Computed values

[MS2] CaFeSi2O6 [C2/c]: shear modulus of a randomly oriented polycrystal = 72.9 GPa, effective isotropic Young modulus Y = 185 GPa, Poisson coefficient ν in the isotropic approximation = 0.268, elastic stiffness c11 = 238 GPa, elastic stiffness c12 = 102 GPa, elastic stiffness c13 = 73.9 GPa [measured: shear modulus = 61 GPa (hedenbergite)]
[SCAN] spinel LiTi2O4 [Fd-3m]: mean atomic volume = 10.5 A^3/atom [measured: volume = 10.55 Å³/atom (diffraction)]
[DD-RSH-CAM] B6Na3O13V [No. 19], r2SCAN-optimized structure: calculated bandgap energy = 8.07 eV
[vdW-DF3-opt2] spinel CdFe2O4 [No. 227]: Fe spin moment = 3.54 μ_B